Calculated properties

Formula & Space group & Case & measured & Functional & Remark & Result \\
\hline
NbReGe$_{2}$Si$_{2}$ & Cm & -1% biaxial strain parallel to (001) & - & DFT (PBEsol) & - & mean atomic volume 14.2 Å3/atom \\
Ti$_{4}$ZnGeC$_{2}$ & P-6m2 & -1% biaxial strain parallel to (10-10) & - & DFT (PBE) & - & lattice parameter c 13.22 Å; theoretical density 5.450 g/cm3; mean NN distance 2.275 Å; d$_{min}$(C–first shell) 2.098 Å; longest C bond length in the first coordination shell 2.125 Å; ε$_{zz}$ (z normal to the (10-10) plane) 0.527 % \\
CaBi$_{2}$ & Cmcm & - & - & LAK & doubtful: it includes the strain energy of another functional's geometry & formation energy -0.43 eV/atom \\
LiAuTa$_{2}$O$_{6}$ & R3 & - & - & SevenNet-0+D3(BJ) (machine-learned potential) & without LO-TO splitting & ω$_{max}$(Γ) 898 cm-1 \\
Sn$_{5}$Si$_{11}$ & Pm & - & - & PET-MAD-S 1.6 (machine-learned potential) & - & incompressibility 67 GPa \\
LiZnSn$_{2}$ & P-3m1 & - & - & MACE-MPA-0 (machine-learned potential) & - & formation energy -0.07 eV/atom \\
cubic GeTe & Fm-3m & - & GeTe (R3m): optical gap = 0.8 eV (crystalline, approximate absorption edge, probably Burstein-shifted above the true gap) & GW (G₀W₀@LDA) & - & calculated band gap 0.31 eV \\
TiRuO4 & Pmn21 & -0.75% uniaxial strain along [001] & - & DFT (PBEsol) & - & highest spin magnetic moment among all atomic sites 0.038 Bohr magnetons; strain energy E$_{s}$ 0.219 meV/atom; axial stress under uniaxial loading (tensile positive) -0.769 GPa \\
alpha-Al$_{2}$O$_{3}$ & - & P = 15 GPa & Al2O3 (R-3c) at ambient pressure: volume = 8.47 Å³/atom (diffraction) & DFT (PBEsol) & - & mean atomic volume 8.1 Å3/atom \\
SrFe$_{2}$SnO$_{6}$ & P4/mmm & P = 1.5 GPa & - & DFT (PBEsol) & - & mean atomic volume 10.7 Å3/atom \\
Co$_{2}$SiGe & P4/mmm & uniaxially strained by +1% along [110] & - & vdW-DF2 & - & calculated band gap 0.00 eV \\
Mo2S3Se & P3m1 & +3.6% uniaxial strain along [11-20], other dimensions held & - & GFN1-xTB (tight binding) & doubtful: it relaxed to a cell whose proportions differ from the given one's by over 8% & strain energy E$_{s}$ 9.870 meV/atom; axial stress under uniaxial loading (tensile positive) 4.546 GPa \\